* Ag2GaAlO4 (space group I-4): LDA volume per atom 12.5 Å³/atom
* ordered Al0.75Ga0.25P0.5As0.5 (space group #38), +1.6% uniaxial strain along [100]: r2SCAN volume per atom 21.8 Å³/atom
* ordered PbS0.25Se0.5Te0.25 (space group #65): PBEsol volume per atom 28.9 Å³/atom
* emplectite (BiCuS2), -2.4% uniaxial strain along [001], other dimensions held: HSE06 calculated band gap 1.26 eV; vs experimental value: unstrained BiCuS2 (Pnma): band gap = 1.65 eV
* Pd2GeSb (space group #26): PBEsol lowest optical-branch frequency at the BZ center (negative for an imaginary mode) 59.51 cm⁻¹, λ 0.659, mean free path le of conduction electrons at room temperature 4.579 nm
* AlB2 (space group P6/mmm), +1% uniaxial strain along [0001]: LDA (remark: without LO-TO splitting) highest Γ-point phonon frequency 1004 cm⁻¹; vs experimental value: unstrained AlB2 (hexagonal AlB2-type, P6/mmm): highest zone-centre phonon = 980 cm⁻¹ (Raman scattering)
* Ca-Pd-Ag compound Ca3PdAg2 (space group #123): r2SCAN formation enthalpy -0.42 eV per atom
* Tl2ZrF6 (space group P-3m1), +3% biaxial strain in the (0001) plane, other dimensions held: SevenNet-l3i5 (machine-learned potential) energy relative to the unstrained structure 4.181 meV atom⁻¹, mean in-plane stress σ∥ (positive = tensile) 1.015 GPa
* CsK2Br3 (cesium potassium bromide) (space group #71): mBEEF calculated Eg^dir 5.199 eV
* Cd3ZnSe4 (space group R3m), at 4 GPa: PBEsol volume per atom 25.0 Å³/atom
* CoWF6 (cobalt tungsten fluoride) (space group #148): HSE06 highest spin magnetic moment among all atomic sites 2.737 Bohr magnetons
* Sr2Sb2O2S3 (space group #12), +2.4% biaxial strain in the (001) plane: r2SCAN longest S–X distance (X = first-shell neighbor) 3.357 Å, perpendicular strain ε⊥ along the (001) normal -1.282 %
* Ti-Ag-Al compound TiAgAl5 (space group #123): PET-OMAD-S (machine-learned potential) (remark: doubtful: it relaxed to a cell whose proportions differ from the given one's by over 8%) lowest optical-branch frequency at the BZ center (negative for an imaginary mode) 112.3 cm⁻¹
* RbMgAs3O6 (space group R3): r2SCAN-L effective mass of electrons 1.00 mₑ
* ordered Mg0.25Zn0.75S (space group #215), on the lattice of Zn3CdS4: mTASK calculated band gap 4.29 eV; vs experimental value: Mg0.25Zn0.75S (alloy, P63mc): band gap = 3.95 eV (film, 300 K, optical transmission)
* BaLa (space group P-3m1), on the lattice of BaSr: r2SCAN (remark: doubtful) mean Fermi speed 1.750 10⁵ m/s
* TaNb2S6 (tantalum niobium sulfide) (space group #8): r2SCAN+D3(BJ) volume per atom 19.4 Å³/atom
* Sb3Al2AsN2P2 (space group #8): HSE06 DOS near EF (about ±0.2 eV) 0.063 states/eV per atom
* ScAgTiS4 (scandium silver titanium sulfide) (space group #74): r2SCAN+rVV10 formation enthalpy -1.55 eV per atom
* B2PAs (space group P-4m2), +1.5% biaxial strain in the (100) plane: DD-r2SCANH calculated Eg^dir 1.960 eV
* B4P3Sb (space group #38), +1.5% uniaxial strain along [100], other dimensions held: PBEsol calculated Eg^dir 0.575 eV
* Ta-Pd compound Ta2Pd (space group #129), +2.25% shear strain between [001] and [100]: r2SCAN avg. NN distance rNN 2.732 Å, shortest Ta–X distance (X in the first shell) 2.698 Å, longest Ta–X distance (X = first-shell neighbor) 3.297 Å
* BaSr2CaS4 (space group Cmmm): HSE06 (remark: doubtful) effective mass of electrons 0.42 mₑ
* SrLaAu2P2 (strontium lanthanum gold phosphide) (space group #164): vdW-DF2 (remark: doubtful: it includes the strain energy of another functional's geometry) formation enthalpy -0.86 eV per atom